| Crystal | Symmetry | Method | Remark | Result | measured |
|---|---|---|---|---|---|
| Sr2FeO4 | I4/mmm | r2SCAN+U+rVV10 | the magnetic order is undecided | maximum local magnetic moment 3.47 Bohr magnetons; magnetic polarization J 0.51 T; magnitude of the spin polarisation P at the Fermi energy 100 %; min(E_non-FM) − EFM 4 meV per magnetic atom | ordered moment 3.5 μB (for Fe, the largest in a cycloid that falls to 1.9 μB, at 1.8 K, by neutron diffraction, on a powder) |
| K2Sr(O2)2 | P63/mmc | r²SCAN | - | magnetic moment per atom 0.00 Bohr magnetons per atom | - |
| AlCo3Y2 | No. 155 | r²SCAN | - | atomic volume 16.8 Å³/atom | - |
| U2Pt3Si | P63/mmc | GGA-PBE | - | atomic volume 18.0 Å³/atom | - |
| Na7Cr2Cl11 | C2 | r2SCAN+U | - | atomic volume 23.9 Å³/atom | - |
| ordered RuGe0.5Si0.5 | No. 4 | r²SCAN | - | crystal density 9.20 g/cm³; energy relative to competing phases 18 meV/atom; cohesive energy per atom 5.73 eV/atom | - |
| KCr2OF5 | P4/mmm | PBE+U | - | magnetic moment per atom 0.00 Bohr magnetons per atom | - |
| jadeite (AlNaO6Si2) | - | the RPA on the volume (on PBEsol's orbitals) | - | RPA atomic volume 10.16 Å³/atom | volume 10.05 Å³/atom (297 K, diffraction) |
| HNiRbSe2 | No. 64 | r2SCAN+rVV10 | - | crystal density 4.61 g/cm³; energy relative to competing phases 83 meV/atom; cohesive energy per atom 3.26 eV/atom | - |
| H4NiSc | No. 123 | r²SCAN | - | formation energy per atom -0.23 eV/atom | - |
| HgNa2O2 | No. 139 | evGW0 | - | calculated band gap 3.59 eV | - |
| AlTaO4 | P2/c | GGA-PBE | - | atomic volume 10.3 Å³/atom | AlTaO4 (C2/m): volume 11.73 Å³/atom (diffraction) |
| CuO3V | No. 11 | r²SCAN | - | calculated direct gap Eg^dir 0.63 eV | - |
| cubic perovskite CsCaCl3 | Pm-3m | the Bethe-Salpeter equation (on r2SCAN's bands) | - | BSE-calculated electron–hole binding energy of the lowest-lying spin-singlet exciton 1.395 eV; energy of the first bright exciton relative to the lowest singlet exciton 94 meV; total oscillator strength of the lowest bright exciton 10.08 per nm³; f_osc (first bright exciton, optimal polarization) 10.1 per nm³ | - |
| TCCA (C3O3N3Cl3) | No. 15 | r2SCAN+D4 | - | magnetic moment per atom 0.00 Bohr magnetons per atom | - |
| monoclinic double perovskite HoO6Sr2Ta | - | HSE | - | crystal density 7.34 g/cm³; energy relative to competing phases -38 meV/atom | - |
| KSbS2 | Cc | DD-r2SCANH with spin-orbit coupling | - | DD-r2SCANH minimum direct gap minus fundamental gap 0.02 eV | - |
| CuCr3O6 | R3 | r2SCAN+U | - | magnetic moment per atom 0.70 Bohr magnetons per atom | - |
| digadolinium carbide (Gd2C) | No. 194 | GGA-PBE | - | atomic volume 23.2 Å³/atom | - |
| AuSc2F8 | C2/m | r2SCAN+rVV10 | - | calculated direct gap Eg^dir 1.56 eV | - |
| B2Li9Si2 | No. 164 | GGA-PBE | - | atomic volume 13.4 Å³/atom | - |
| Cu2AlS2Cl | I-4m2 | r2SCAN+rVV10 | - | magnetic moment per atom 0.00 Bohr magnetons per atom | - |
| LiCuTe | R-3m | rev-vdW-DF2 | - | crystal density 5.34 g/cm³; energy relative to competing phases 100 meV/atom | - |
| LaNiPt4 | No. 187 | r²SCAN | - | calculated band gap 0.00 eV | - |
| cesium hexafluorobismuthate (CsBiF6) | No. 225 | r²SCAN | - | atomic volume 31.1 Å³/atom | CsBiF6 (R-3): volume 18.78 Å³/atom (diffraction) |
| Lu2Pt2Sn | No. 136 | r²SCAN | - | formation energy per atom -1.19 eV/atom | - |
| Be2CuF6 | No. 12 | r²SCAN | the magnetic order is undecided | maximum local magnetic moment 0.76 Bohr magnetons; magnetic polarization J 0.10 T; min(E_non-FM) − EFM 0.0 meV per magnetic atom | - |
| SrTm4C2O3 | R-3m | r²SCAN | 4f moments left out | magnetic moment per atom 0.00 Bohr magnetons per atom | - |
| alpha-FASnI3 | No. 38 | GW (G0W0@HSE06) | - | calculated band gap 1.64 eV | - |
| CoHo2O14Pa4 | No. 12 | r2SCAN+U | 4f levels left out | calculated band gap 3.23 eV | - |
| CoO7PV | No. 4 | r2SCAN+U | - | formation energy per atom -1.82 eV/atom | - |
| Ca2ThBr6 | P3m1 | rev-vdW-DF2 | the crystal is unstable | energy required to release solid Br 2.06 eV per Br atom | - |